First-principles data

Q: What does PBEsol give for ordered MgSe0.75Te0.25 [Cm, no. 8]?
A: The Hill-averaged shear modulus GH is 13.35 GPa, the Young's modulus (Voigt–Reuss–Hill average) is 36.36 GPa, the Hill-averaged Poisson ratio is 0.361, the polycrystalline P-wave velocity is 4.227 km s⁻¹ and the polycrystalline transverse sound velocity is 1.969 km s⁻¹.

Experimentally, unstrained O3PbTi (P4mm) has a volume of 12.67 Å³/atom (158 K, diffraction).
Q: What does PET-OMAD-S (machine-learned potential) give for tetragonal O3PbTi [P4mm, no. 99] (uniaxial strain ε = +1% along [100])?
A: The atomic volume is 12.6 Å3/atom.

Q: What does r2SCAN give for L11 PdPt?
A: The e-ph resistivity at 300 K (I ∥ ab) is 9.608 μΩ·cm, the phonon-induced electrical resistivity in the c direction at 300 K is 10.62 μΩ·cm, the λe-ph is 0.448 and the electron mean free path at 300 K is 6.661 nm.

Task: estimate the r2SCAN result for V4Ni [C2/m].
Answer: calculated density 6.938 g/cc, average nearest-neighbour interatomic distance 2.452 angstrom, unit-cell parameter a 11.98 angstrom, b-axis length 4.280 angstrom, c lattice constant 2.467 angstrom and β (conventional cell) 96.81 °

Q: What does HSE06 give for NaB2NbO6 [R-3]?
A: The theoretical lowest direct bandgap is 5.151 eV.

Q: What does r2SCAN give for Hg2S5Sn2Zn [I-4m2, no. 119]?
A: The atomic volume is 26.9 Å3/atom.

Task: estimate the PBEsol result for B4Ta [P6_3/mmc, no. 194].
Answer: heat of formation -0.26 eV atom⁻¹

Task: estimate the HSE06 result for Fe4Ag5 [I4/mmm] (on the lattice of Fe4Pt5).
Answer: theoretical band-gap energy 0.00 eV